First-principles data

compound  space group  system  experiment  method  result
monoclinic SnSiS2Se2  Pm  -  -  LAK  calculated widest gap near the Fermi level 0.691 eV; calculated gap between filled and empty levels 0.691 eV
half-Heusler NiMnSb  F-43m  (110) surface, 6.2 Å film  -  LDA  net magnetic moment 1.31 μB/atom
triclinic Hf3Zr3C2N2  P1  -  -  r2SCAN  density of states within about 0.4 eV of the Fermi level 0.449 states/eV per atom
FeCo3PtNi3  Pmm2  Ir substituting for Co (site 2 of 2), 8.33% Ir  -  PBEsol  density of states within about 0.4 eV of the Fermi level 1.168 states/eV per atom; spin polarisation near the Fermi level -47.43 %; net spin moment of the cell 38.16 μB; largest spin moment on one atom 2.711 μB
sphalerite-type cadmium(II) telluride (110)  -  film thickness 4.7 Å  bulk CdTe (F-43m): band gap = 1.44 eV (298 K)  PBE  calculated smallest direct gap 1.931 eV
tetragonal CoNi2Si6 (100)  I4/mmm  film thickness 5.7 Å  -  PBE  work function 4.97 eV
monoclinic TiSiN2O (010)  Cc  film thickness 8.7 Å  -  MACE-MPA-0+D3(BJ) (machine-learned potential)  surface energy 1.55 J/m2
bcc elemental iron  -  -  ordered moment = 2.2 μB (for Fe, polarized neutron diffraction)  LDA  density of states within about 0.4 eV of the Fermi level 1.029 states/eV per atom; spin polarisation near the Fermi level 29.81 %; largest spin moment on one atom 2.006 μB
tetragonal HfWO4  I-4m2  -  -  PBE  lattice constant a 4.037 Å; lattice constant c 9.484 Å; density 9.159 g/cm³; mean distance to the nearest neighbour 2.031 Å; shortest distance between two atoms 2.023 Å
KO3Br  R3m  -  volume = 16.95 Å³/atom (diffraction)  PET-OMat-S (machine-learned potential)  volume 18.9 Å³/atom
orthorhombic Zr3CN2  Fmmm  -  -  PBE  calculated band gap 0.00 eV
trigonal K2Pb2Si2O7 (10-10)  P-3  film thickness 14.9 Å  -  HSE06+D3(BJ)  calculated band gap 4.21 eV
monoclinic ZrSeS2  Pm  -  -  LDA  hole mass (harmonic mean over directions) 0.539 m_e
monoclinic ordered Mg0.5Zn0.5 (001)  C2/m  film thickness 9.2 Å  bulk Mg0.5Zn0.5 (phase not stated): band gap = 0 eV (metallic, no gap)  PBE  calculated band gap 0.00 eV
rhombohedral BiSbSe2Te  R-3m  -  -  SevenNet-0+D3(BJ) (machine-learned potential)  formation energy -0.29 eV/atom
orthorhombic ordered Si0.5Ge0.5 (001)  Pmma  film thickness: 11.2 Å, termination: H  -  vdW-DF2  electron affinity 3.82 eV
Li2ClF  P4/mmm  -  -  PBEsol  calculated band gap 6.42 eV
monoclinic GaAlAsP (010)  Cm  film thickness 11.8 Å  -  HSE06@PBE  ionization energy 5.72 eV
orthorhombic YSb (yttrium monoantimonide)  Immm  -  -  r2SCAN  density of states within about 0.4 eV of the Fermi level 0.123 states/eV per atom
stishovite (silicon(IV) oxide)  -  -  optical gap = 8.75 eV (single crystal, 290 K, optical absorption threshold)  HSEsol  calculated widest gap near the Fermi level 7.610 eV; calculated gap between filled and empty levels 7.610 eV
monoclinic Ir2PdNiSi4  Pm  -  -  MACE-MPA-0 (machine-learned potential)  formation energy -0.59 eV/atom
chalcopyrite copper aluminium disulphide (110)  I-42d  film thickness 5.6 Å  -  PBE  electron affinity 4.53 eV
Fe2As  P4/nmm  (100) surface, 5.4 Å film  -  PBEsol  work function 4.59 eV
PbSnS2  P21/m  sheet, 1 layer  bulk PbSnS2 (Pnma): optical gap = 1.05 eV  HSE06  calculated band gap 2.10 eV